Crystal  Symmetry  System  experimental value  Functional  Remark  Result
C8H5ClN4  #2  at 3 GPa  -  r2SCAN+D3(BJ)-ATM  -  orientationally averaged effective hole mass (harmonic average) 1.363 m0
Sb2Te3  P21/m  -  Sb2Te3 (R-3m): density = 6.5 g/cm³ (300 K)  r2SCAN+D3(BJ)  -  density 5.988 g cm⁻³; average nearest-neighbor distance ⟨d_NN⟩ 2.910 angstrom; b 4.287 angstrom; c 9.249 angstrom; conventional unit cell angle β 94.38 degrees; average distance from the Te site to its first coordination shell 3.039 angstrom
Nb3InC  Cmcm  -  -  PET-OMat-S (machine-learned potential)  without LO-TO splitting  highest-frequency Γ mode without LO–TO splitting 650 1/cm
Ni4CuAl3  #47  -  -  SevenNet-0 (machine-learned potential)  -  enthalpy of formation -0.53 eV atom⁻¹
TlGaSeTe  #187  -  -  r2SCAN+D3(BJ)  -  a-axis length 4.069 angstrom; c 16.91 angstrom; density 6.584 g cm⁻³; average nearest-neighbor distance ⟨d_NN⟩ 2.665 angstrom; d_min(Ga–first shell) 2.446 angstrom; first-shell Ga bond distance (max.) 2.555 angstrom
BaCuSi2  Cmcm  -  -  r2SCAN meta-GGA  -  mean atomic volume 21.4 Å³ per atom
rock-salt niobium(IV) carbide  #225  +0.8% biaxial strain in the (110) plane  unstrained NbC (Fm-3m): volume = 11.16 Å³/atom (diffraction)  MS-PBEl  -  mean atomic volume 11.3 Å³ per atom
La2RuTiO6  P4/mmm  -  -  AM05  -  DOS near E_F (about ±0.2 eV) 0.284 states/eV per atom